* (112̄0)-oriented rhombohedral AlBAsSb surface (R3m, no. 160), 3.9 Å thin film: revPBE E_vac − E_VBM 5.20 eV
* (1 1 0)-oriented gamma-CuBr surface (F4̄3m, no. 216), 8.1 Å thin film: r2SCAN electron affinity 3.52 eV
* tetragonal TiRu₂Al (P4/mmm, no. 123), Ag dopant on a Ru site (Ag(Ru)), 12.5% Ag doping: PBEsol lattice parameter a 3.041 angstrom, lattice parameter c 6.013 angstrom, average nearest-neighbor distance at the 8-coordinate dopant site 2.698 angstrom, relative change in volume per atom 1.730 %
* sphalerite (ZnS), In dopant on a Zn site (In(Zn)), 1/16 substitution: PBE computed maximum bandgap in the neighbourhood of the Fermi energy 1.589 eV, computed HOMO-LUMO energy gap ΔEHL 0.000 eV [experiment: undoped ZnS (sphalerite, F-43m): band gap 3.67 eV]
* tetragonal AlAs (I4̄m2, no. 119), Se dopant on an As site (Se(As)), -1% biaxial strain in the (001) plane, 1/27 doping: PET-OMat-S (machine-learned potential) substitution energy E_sub -0.30 eV
* (0 0 1)-oriented monoclinic ordered Hf₀.₅Zr₀.₅O₂ surface (P2₁, no. 4), 5.3 Å thin film: PBE surface energy σ 2.32 J m-2
* beta-K2SO4-type Ba₂SiO₄, neutral O vacancy (V(O)) (site 1 of 3), 28-atom cell, chemical potentials of the pure elements: PBEsol defect formation energy 5.78 eV
* (1 1 0)-oriented cubic Ag₂CoSn surface (F4̄3m, no. 216), 6.7 Å thin film: PBEsol avg. NN distance rNN 2.687 angstrom, film thickness t from the outermost nuclear positions 4.843 angstrom, shortest nearest-neighbor distance 2.569 angstrom
* trigonal Si₂CGe (P3m1, no. 156), P dopant on a Ge site (P(Ge)) (site 2 of 3), 1/9 substitution: PBEsol electronic density of states near the Fermi level (within about 0.4 eV) 0.205 states/eV per atom
* tetragonal ordered Cs₀.₅Li₀.₅Cl (P4/nmm, no. 129): PBE C44 5.10 GPa, Poisson's ratio (Voigt–Reuss–Hill average) 0.321
* (1 1 0)-oriented tetragonal NbP surface (I4₁md, no. 109), 5.9 Å thin film: PBEsol avg. NN distance rNN 2.452 angstrom, film thickness t from the outermost nuclear positions 4.766 angstrom, shortest nearest-neighbor distance 2.363 angstrom
* (0 1 0)-oriented monoclinic Li₂GaAlO₄ surface (C2/m, no. 12), 5.7 Å thin film: r²SCAN+rVV10 electron affinity 2.83 eV
* Mo2SeS3 (Cm), sheet, 2 layers: rev-vdW-DF2 (remark: doubtful) electron affinity 4.39 eV
* trigonal Se (P3₂21, no. 154): PBEsol lattice parameter a 4.036 angstrom, lattice parameter c 5.127 angstrom [experiment: a = 4.366, c = 4.954 Å (gray hexagonal)]
* cubic Ti₂C, neutral Ti vacancy (V(Ti)), supercell size: 24 atoms, chemical potential limit: C-rich: revTPSS (remark: doubtful: it includes the strain energy of another functional's geometry) defect formation energy 4.18 eV
* monoclinic HfTaSe₃Te (Pm, no. 6): r²SCAN+D3(BJ) lattice parameter a 6.337 angstrom, cell parameter along the b axis 3.650 angstrom, lattice parameter c 12.77 angstrom
* (1 0 0)-oriented tetragonal LaOs₂Si₂ surface (I4/mmm, no. 139), 4.2 Å thin film: r2SCAN WF 4.08 eV
* trigonal Sr₃Zr₂NbO₉ (P3̄m1, no. 164): r2SCAN (remark: doubtful: the cell and its end members may not have kept one structure) E_mix (ref. SrNbO₃ and SrZrO₃, both Pm3̄m) 21.37 meV atom⁻¹
* CdHgSe2 (P1), neutral Se vacancy (site 4 of 6), 24-atom cell, from the pure elements: PBEsol defect formation energy 1.70 eV
* monoclinic ordered Sn₀.₂₅Ge₀.₁₂₅Si₀.₆₂₅ (Pm, no. 6), Al dopant on a Ge site (Al(Ge)), 1/4 substitution: PBE lattice parameter a 5.822 angstrom, cell parameter along the b axis 4.090 angstrom, lattice parameter c 8.198 angstrom, average nearest-neighbor distance at the 4-coordinate dopant site 2.515 angstrom, relative change in volume per atom 0.293 %
* tetragonal YSc₂N₃ (I4/mmm, no. 139), C dopant on a N site (C(N)) (next to 5 Sc and 1 Y), 1/15 substitution: LDA computed HOMO-LUMO energy gap ΔEHL 0.000 eV
* (101̄0)-oriented hexagonal CdS surface (P6₃mc, no. 186), 7.3 Å thin film: HSE06 computed direct band gap 2.346 eV [experiment: bulk CdS (zincblende, F-43m): band gap 2.4 eV (300 K, direct)]
* (0 1 0)-oriented monoclinic InAl₂PAs₂ surface (Cm, no. 8), 4.1 Å thin film: PBE+D4 (remark: doubtful: it includes the strain energy of another functional's geometry) surface energy σ 0.76 J m-2
* tetragonal WReO₆ (P4/mmm, no. 123), Nb dopant on a W site (Nb(W)), 1/4 substitution: PBEsol (remark: doubtful) substitution energy E_sub -0.80 eV
* SnGe (P63mc), (10-10) surface, 3.7 Å film, hydrogen-capped: PBEsol electron affinity 3.52 eV
* (0001)-oriented A-type Y₂O₃ surface (P3̄m1, no. 164), 11.6 Å thin film: LDA electron affinity 2.62 eV [experiment: Y2O3 (Ia-3): electron affinity 1.84 eV]
* 2H-MoSe₂, neutral Se vacancy (V(Se)), supercell size: 24 atoms, chemical potential limit: Mo-rich: SevenNet-l3i5+D3(BJ) (machine-learned potential) defect formation energy 1.66 eV
* cubic NbC: r2SCAN cell volume per atom 11.3 Å^3/atom [experiment: volume 11.16 Å³/atom (diffraction)]
* trigonal ordered MoS₁.₅Te₀.₅ (P3m1, no. 156), neutral Mo-on-S antisite (Mo(S)) (site 1 of 6), calculated in a cell of 36 atoms: rev-vdW-DF2 average nearest-neighbor outward relaxation at the defect site -0.058 angstrom, max. displacement of host atoms 0.105 angstrom
* ZrTiSi2 (Pmn21): MS2 electronic density of states near the Fermi level (within about 0.4 eV) 0.350 states/eV per atom
* rhombohedral GeSb₂SeTe₃ (R3m, no. 160), two-dimensional crystal, N = 2 layers: rev-vdW-DF2 (remark: doubtful) WF 5.37 eV
* (1 0 0)-oriented orthorhombic WRuO₄ surface (Cmmm, no. 65), 10.2 Å thin film: PBE surface energy σ 1.48 J m-2